| compound | space group | system | method | remark | result | observed |
|---|---|---|---|---|---|---|
| tetragonal ordered AlP0.5As0.5 | P-4m2, No. 115 | +3% (001) biaxial strain | GW (G0W0 from PBEsol) | - | computed minimum direct band gap 1.719 eV | - |
| trigonal SrCd2Sb2 | P-3m1, No. 164 | - | PBEsol | - | formation energy per atom -0.50 eV atom⁻¹ | - |
| rhombohedral ordered ZnS0.5Te0.5 | R3m, No. 160 | +1.5% (0001) biaxial strain | PBEsol | - | volume 23.9 Å³ per atom | - |
| cubic PbCl2 | Fm-3m, No. 225 | - | RPBE | - | volume 31.1 Å³ per atom | PbCl2 (Pnma): volume = 25.91 Å³/atom (diffraction) |
| cubic ordered K2Te0.25Se0.75 | Pm-3m, No. 221 | - | WC | doubtful: it includes the strain energy of another functional's geometry | mixing energy relative to K2Te and K2Se in the Fm-3m structure 6.306 meV per atom | - |
| trigonal Li2ZrN2 | P-3m1, No. 164 | - | r2SCAN | - | volume 10.1 Å³ per atom | - |
| rhombohedral InBNAs | R3m, No. 160 | - | PBEsol | without LO-TO splitting | highest phonon wavenumber at q = 0 (without LO–TO splitting) 945 1/cm | - |
| trigonal PbSb2O6 | P-31m, No. 162 | - | r2SCAN | - | me* 0.41 m0 | - |
| cubic LaB6 | Pm-3m, No. 221 | -2.4% (001) biaxial strain | PET-OMat-S (machine-learned potential) | - | strain energy Es 18.38 meV per atom; mean biaxial stress (tension positive) -12.83 GPa | - |
| tetragonal ordered Ga0.5Al0.5N | P4/mmm, No. 123 | -3% uniaxial deformation along [001] | PET-OMat-S (machine-learned potential) | - | softest optical mode frequency at q = 0 (negative if unstable) 201.5 1/cm; orientation-averaged phonon thermal conductivity at room temperature 18.14 W/m·K; κL perpendicular to c at room temperature 19.89 W/m·K; c-axis κ_lat at room temperature 14.64 W/m·K; average lattice thermal conductivity of the isotopically pure crystal at room temperature 18.27 W/m·K | - |
| L11 PtCu | R-3m | +1.5% uniaxial strain along [0001] | EAM (force field) | - | strain energy Es 1.812 meV per atom; axial stress under uniaxial loading (tensile positive) 3.033 GPa | - |
| Al2GaN3 | I4/mmm | - | PBEsol | - | C33 410.6 GPa; C44 268.9 GPa; Poisson's ratio (Voigt–Reuss–Hill average) 0.193; polycrystalline longitudinal sound velocity 9.871 km/s; transverse sound velocity vt of the polycrystalline aggregate 6.087 km/s; elastic Debye temperature θD 972.5 K | - |